Calculated properties

According to HSE06, a neutral Zr vacancy in K2Ag2ZrS4 (C2) (36-atom cell) has a calculated widest band gap in the vicinity of the Fermi level of 1.734 eV, a calculated occupied-unoccupied gap of 0.169 eV and a largest atomic spin magnetic moment of 0.633 μB.
According to HSE06, a neutral Cu-on-Li antisite in Li2Cu2TeO6 (#12) (supercell size: 33 atoms) (remark: doubtful) has a calculated widest band gap in the vicinity of the Fermi level of 1.255 eV.
According to HSE06, In2MnTeO8 (#65) has a calculated widest band gap in the vicinity of the Fermi level of 2.222 eV, a calculated occupied-unoccupied gap of 2.222 eV and a largest atomic spin magnetic moment of 2.770 μB.
According to PBEsol, Al replacing Mg (next to 3 Se and 1 Te) in Mg2Cd4Se5Te (#156) (substituted fraction x = 1/8) has a calculated widest band gap in the vicinity of the Fermi level of 0.321 eV and a calculated occupied-unoccupied gap of 0.000 eV.
According to r2SCAN, CaV2O5 (#59) (remark: not the ground state) has a calculated widest band gap in the vicinity of the Fermi level of 1.339 eV and a calculated occupied-unoccupied gap of 0.949 eV.
According to DD-r²SCANH, In replacing Cu in chalcopyrite CuAlSe2 (10% In doping) has a calculated widest band gap in the vicinity of the Fermi level of 1.629 eV and a calculated occupied-unoccupied gap of 1.629 eV. Measurements on undoped CuAlSe2 (chalcopyrite, I-42d) find a band gap of 2.7 eV (direct).
At the HSE06 level, the neutral Sn vacancy (next to 4 S and 2 Se) in VSn3S6Se2 (#8) (supercell size: 24 atoms) shows a calculated widest band gap in the vicinity of the Fermi level of 1.163 eV, a calculated occupied-unoccupied gap of 1.163 eV, a net spin magnetization integrated over the cell of 0.000 μB and a largest atomic spin magnetic moment of 0.659 μB.
At the AK13 level, V substituting for Sr in Sr2SnO4 (Cmce) (25% V) shows a calculated widest band gap in the vicinity of the Fermi level of 1.179 eV and a calculated occupied-unoccupied gap of 1.179 eV. In experiments on undoped Sr2SnO4 (Cmce), the optical gap is 4.6 eV (roughly, at an unstated temperature, by optical absorption).
According to mBJ, Se replacing As (site 1 of 4) in ordered Ga0.75Al0.25As (#8) (25% Se doping) has a calculated widest band gap in the vicinity of the Fermi level of 0.844 eV and a calculated occupied-unoccupied gap of 0.000 eV. When Ga0.75Al0.25As (alloy, F-43m) is measured, the band gap is 1.81 eV (film, 300 K, direct, reflectivity).
According to HSE06, Zr substituting for Hg in β-HgS (F-43m) (12.5% Zr) has a calculated widest band gap in the vicinity of the Fermi level of 0.627 eV. In experiments on HgS (F-43m), the optical gap is 0.54 eV (film, absorption edge from transmission and reflection).
At the HSE12s level, Ge replacing B in Mg3BN3 (#123) (substituted fraction x = 1/8) shows a calculated widest band gap in the vicinity of the Fermi level of 1.263 eV, a calculated occupied-unoccupied gap of 0.000 eV and a largest atomic spin magnetic moment of 0.210 μB.
According to DSH, In3GaAl3N7 (R3m) has a calculated widest band gap in the vicinity of the Fermi level of 1.902 eV and a calculated occupied-unoccupied gap of 1.902 eV.